C10H8N2S2 (P21/c): theory against experiment

Volume: lab: 10.94 Å³/atom (153 K, diffraction) | calculated: r2SCAN+D3(BJ) 10.55 Å³/atom; HSE06+D3 10.96 Å³/atom; rVV10 10.52 Å³/atom; PET-OMat-S+D3(BJ) (machine-learned potential) 10.43 Å³/atom; r2SCAN+rVV10 10.44 Å³/atom; r2SCAN+D3(BJ)-ATM 10.69 Å³/atom; PET-MAD-S 1.6+D3(BJ) (machine-learned potential) 10.75 Å³/atom; r2SCAN+D4 10.65 Å³/atom